First-principles data

1. perovskite PrScO3: r2SCAN+rVV10 lattice parameter a 5.795 Å, lattice parameter b 8.029 Å, cell length c 5.605 Å; vs experiment: a = 5.78, b = 8.025, c = 5.608 Å (298 K, diffraction, on the paper's own axes)
2. holmium vanadium oxide HoVO4 (space group I4_1/amd): rVV10 c33 302 GPa, c44 45.6 GPa, c66 17.9 GPa; vs experiment: C33 = 310.5 GPa, C44 = 48.5 GPa, C66 = 16.1 GPa
3. rhombohedral B4C (space group R-3m): HSE06 cell volume per atom 7 Å³/atom
4. half-Heusler LiCdP (space group F-43m): HSEsol cell volume per atom 18 Å³/atom
5. brucite Mg(OH)2: r2SCAN+D4 (remark: without LO-TO splitting) highest-frequency Γ mode without LO–TO splitting 3837 cm^-1; vs experiment: highest zone-centre phonon = 3697 cm⁻¹ (brucite, powder, FTIR)
6. hcp Co (space group P6_3/mmc): B3LYP magnetic moment per atom 1.8 μB per atom; vs experiment: saturation moment per atom = 1.72 μB (single crystal, Magnetization curves down to 2.4 K)
7. lanthanum zirconium oxide La2Zr2O7 (space group Fd-3m): vdW-DF3-opt2 formation energy -3.7 eV per atom; vs experiment: formation enthalpy = -4102 kJ/mol, or -3.865 eV/atom (powder, 298 K, high-temperature oxide melt drop solution calorimetry)
8. B2 PdIn: r2SCAN compressional wave velocity v_p 4.14 km/s, transverse sound velocity 1.82 km/s, Debye characteristic temperature 232 K
9. lithium copper vanadium oxide LiCuVO4 (space group Imma): r2SCAN lattice parameter a 5.638 Å, lattice parameter b 5.739 Å, cell length c 8.764 Å; vs experiment: a = 5.662, c = 8.758 Å (orthorhombic, Imma setting, diffraction, on the paper's own axes)
10. wurtzite InN (space group P6_3mc): LAK c33 222 GPa, c44 55.1 GPa, c66 66.0 GPa; vs experiment: InN (P63mc): C33 = 265 GPa (film, grazing-incidence inelastic x-ray scattering), C44 = 55 GPa (film, grazing-incidence inelastic x-ray scattering), C66 = 58 GPa (film, grazing-incidence inelastic x-ray scattering)
11. A15 Cr3Ir: PBE cell volume per atom 13 Å³/atom; vs experiment: volume = 12.71 Å³/atom (diffraction)
12. dolomite CaMg(CO3)2 (space group R-3): LDA ε_inf 2.87
13. potassium molybdenum oxide K2Mo3O10 (space group C2/c): HSE06 calculated min. direct gap 5.03 eV
14. RbClO3 (space group R3m): LDA (remark: the highest polar mode's) ω_TO(Γ) 936 cm^-1
15. tantalum chloride TaCl5 (space group C2/m): PET-OMATPES (a learned potential that was trained on r2SCAN), at its own relaxed structure and not DFT's cell volume per atom 29 Å³/atom; vs experiment: volume = 26.38 Å³/atom (193 K, diffraction)
16. fcc Ag: revTPSS shear modulus (isotropic average) 39.3 GPa, orientation-averaged Young's modulus 107 GPa, ν_iso 0.356, c11 151 GPa, c12 110 GPa, c13 110 GPa; vs experiment: shear modulus = 27 GPa (approximate), Young's modulus = 83 GPa (bulk reference value), Poisson's ratio = 0.37 (fcc, annealed), C11 = 124 GPa (single crystal, 300 K), C12 = 93.67 GPa (fcc, single crystal, 300 K)